Computed values

We ran SCAN on LiPtCd2 [Fm-3m] (on the lattice of LiPtGa2) and found that its density of electronic states g(E) within roughly 0.2 eV on either side of the Fermi level is 0.256 states/eV per atom and its average band velocity magnitude at EF is 12.38 10⁵ m/s.
We ran r2SCAN on ScNbH2 [Pmmm, #47] and found that its density of electronic states g(E) within roughly 0.2 eV on either side of the Fermi level is 0.382 states/eV per atom and its average band velocity magnitude at EF is 3.469 10⁵ m/s.
When B2NAs [C2/m, #12] is calculated with vdW-DF-C09, the density of electronic states g(E) within roughly 0.2 eV on either side of the Fermi level is 0.149 states/eV per atom.
We ran PBEsol on Ta2TiMoC2 [P3m1, #156] and found that its density of electronic states g(E) within roughly 0.2 eV on either side of the Fermi level is 0.577 states/eV per atom.
We ran PBE on Hf2TiN2O [I4/mmm] and found that its density of electronic states g(E) within roughly 0.2 eV on either side of the Fermi level is 0.466 states/eV per atom.
When Zn2Al3 [C2/m, #12] ((100) biaxial strain, ε∥ = +2%, ε⊥ = 0) is calculated with PBE, the density of electronic states g(E) within roughly 0.2 eV on either side of the Fermi level is 0.358 states/eV per atom.
We ran PBE on 2H-elemental silver and found that its density of electronic states g(E) within roughly 0.2 eV on either side of the Fermi level is 0.291 states/eV per atom and its average band velocity magnitude at EF is 12.80 10⁵ m/s.
When ferrous sulfide [P63/mmc, #194] is calculated with LDA (VWN), the density of electronic states g(E) within roughly 0.2 eV on either side of the Fermi level is 1.104 states/eV per atom and the average band velocity magnitude at EF is 2.534 10⁵ m/s.
We ran PBE on CdAs [P63mc, #186] and found that its density of electronic states g(E) within roughly 0.2 eV on either side of the Fermi level is 0.543 states/eV per atom, its average band velocity magnitude at EF is 6.174 10⁵ m/s and its total-energy difference E − E_Pbca is 252.7 meV atom⁻¹.
We ran SCAN on TiGa3N4 [Pm-3m] and found that its density of electronic states g(E) within roughly 0.2 eV on either side of the Fermi level is 0.282 states/eV per atom.
When AuAg2Sn3 [Fmm2, #42] (ε_[100] = -2%, uniaxial) is calculated with PBE, the density of electronic states g(E) within roughly 0.2 eV on either side of the Fermi level is 0.344 states/eV per atom.
When LaCoO2Te [Pmm2] is calculated with PBE (remark: doubtful: the average over energy may be far from the value at the Fermi level itself, and can even change the other way), the density of electronic states g(E) within roughly 0.2 eV on either side of the Fermi level is 0.487 states/eV per atom.
When VPtS4 [P2/m, #10] (at 1 gigapascals) is calculated with PBE+D3(BJ), the density of electronic states g(E) within roughly 0.2 eV on either side of the Fermi level is 0.425 states/eV per atom, the spin polarization near the Fermi level is 73.89 % and the largest on-site spin moment is 1.139 μ_B.
When nickel [Im-3m, #229] is calculated with r2SCAN, the density of electronic states g(E) within roughly 0.2 eV on either side of the Fermi level is 1.098 states/eV per atom, the average band velocity magnitude at EF is 3.879 10⁵ m/s, the spin polarization near the Fermi level is -71.80 % and the largest on-site spin moment is 0.622 μ_B. When Ni (Fm-3m) is measured, the ordered moment is 0.6 μB (for Ni, reduced to saturation at 0 K).
We ran r2SCAN on In2Ga [P-62m] (remark: doubtful) and found that its density of electronic states g(E) within roughly 0.2 eV on either side of the Fermi level is 0.384 states/eV per atom.
When MgCu4O5 [R-3m, #166] is calculated with WC, the density of electronic states g(E) within roughly 0.2 eV on either side of the Fermi level is 0.777 states/eV per atom and the largest on-site spin moment is 0.000 μ_B.